First-principles data

CNTaZr (space group P3m1)
functional: GGA-PBEsol
formation energy: -0.82 eV per atom

Au4S4Ti (space group I-42m)
functional: r²SCAN
remark: doubtful: it includes the strain energy of another functional's geometry
formation energy: -0.30 eV per atom

MgB2 (magnesium diboride) (space group P6/mmm), on the lattice of HoB2
functional: MACE-MPA-0 (machine-learned potential)
bulk modulus: 73 GPa
experiment: unstrained MgB2 (hexagonal MgB2 (AlB2 type), P6/mmm): bulk modulus = 155 GPa (powder, 300 K, synchrotron x-ray diffraction in diamond anvil cell)

GeS2Sn (space group P4mm)
functional: HSE06@PBE
computed band gap: 0.64 eV

Pt3SSe5 (space group P3m1), +3% biaxial strain in the (0001) plane, other dimensions held
functional: r²SCAN+rVV10
density of states within about 0.2 eV of the Fermi level: 0.185 states/eV per atom

α-magnesium sulfate, -2.25% uniaxial strain along [010], other dimensions held
functional: PBE0@PBE
computed band gap: 8.83 eV

NbP (niobium phosphide) (space group I41md)
functional: GGA-PBEsol
volume: 15.5 Å³ per atom

ScInGaAlS6 (space group R3), -0.5% biaxial strain in the (11-20) plane
functional: GGA-PBE
volume: 20.0 Å³ per atom